compound; symmetry; case; theory; remark; result; experiment
Al4PSb3; I-42m; -; PBEsol; -; volume 26.7 Å3/atom; -
NaPS2; C2/c; -; HSE06; -; theoretical bandgap 2.10 eV; -
AgZn; P4/nmm; -; PBEsol; -; c-axis resistivity–mean free path product 8.735 10⁻¹⁶ Ω m²; -
In3Sn2GeSb3; R3; -; PBEsol; -; "density of states within about 0.4 eV of the Fermi energy 0.386 states/eV per atom; GH 18.68 GPa; VRH-averaged elastic modulus E 49.09 GPa; maximum zone-centre phonon frequency ω_max of the modelled cell 147.1 cm-1; excess enthalpy over a mechanical mixture of P3m1 InSnSb and P3m1 InGeSb 6.536 meV per atom; Poisson's ratio (Voigt–Reuss–Hill average) 0.314"; -
B2PAs; P-4m2; -; PET-OMat-S (machine-learned potential); without LO-TO splitting; highest Γ-point phonon frequency 746 cm-1; -
CuYSe2; C2/m; -; PET-OMAD-S (machine-learned potential); without LO-TO splitting; highest Γ-point phonon frequency 207 cm-1; -
Pd4Ag3Au; R-3m; -; PBEsol; -; formation enthalpy -0.07 eV/atom; -
Cs2SCl4IBr; I4mm; -; r2SCAN+D3(BJ)-ATM+SOC; -; formation enthalpy -1.22 eV/atom; -
Ga2CuV; P4/mmm; -; BLYP; -; "density of states within about 0.2 eV of the Fermi energy 0.403 states/eV per atom; Fermi-surface average of vF 3.857 10⁵ m/s"; -
ZnGeP2; P-4m2; under biaxial strain of +1% in the (001) plane; PET-MAD-S 1.6 (machine-learned potential); -; volume 20.2 Å3/atom; unstrained ZnGeP2 (I-42d): volume 20.05 Å³/atom (diffraction)
ZnMg3STe3; Pmm2; -; HSE06; -; theoretical bandgap 2.48 eV; -
Pb5Ge3Si2; R3m; using the Sn5Ge3Si2 cell parameters; HSE06; -; theoretical bandgap 0.00 eV; -